Cd3 Rh1 Y1 Zn1 (space group R3m)
functional: HSE
calculated band-gap energy: 0.15 eV

Cu3 Nb2 O8 (space group P-1)
functional: r²SCAN
remark: not the ground state
calculated band-gap energy: 0.71 eV
experiment: Cu3 Nb2 O8 (P-1): band gap 2.5 eV (film, 145 nm, 295 K, UV-vis absorption edge)

RuRh2Pt (space group I4/mmm), (100) surface, 5.7 Å film
functional: HSE
calculated band-gap energy: 0.00 eV

Pt7 Rh3(100) surface (space group C2/m), 6.9 Å film
functional: r²SCAN
calculated band-gap energy: 0.00 eV

AgNbSe3 (space group Cmcm), (100) surface, 5.2 Å film
functional: PBEsol+DMFT
calculated band-gap energy: 0.00 eV

Ag3 Ga2 Sr1(110) surface (space group C2/m), 4.1 Å film
functional: HSE
calculated band-gap energy: 0.00 eV

In1 Sr3 Zn1(001) surface (space group Cmcm), 8.5 Å film
functional: GGA-PBEsol
calculated band-gap energy: 0.00 eV

ordered In0.5Ga0.5Bi(110) surface (space group C2/m), 4.3 Å film
functional: HSE12s
calculated band-gap energy: 0.00 eV

Ba1 S1 Se1 (space group Cmcm), sheet, 2 layers
functional: GLLB-SC
calculated band-gap energy: 2.52 eV

C1 Hf3 Si1(110) surface (space group Cmcm), 13.0 Å film
functional: HSE
calculated band-gap energy: 0.00 eV

digallium pentatelluride(101) surface (space group I4/m), 15.4 Å film
functional: N12-SX
calculated band-gap energy: 1.47 eV
experiment: Ga2Te5 (I4/m): smallest direct gap 1.36 eV (film, optical absorption corrected for scattering)

Ge1 Nb3 Si2 Ti3, (10-10) film, about 12 Å thick (on the ordered crystal's own axes), with Sn for the outermost Si
functional: HSE
calculated band-gap energy: 0.00 eV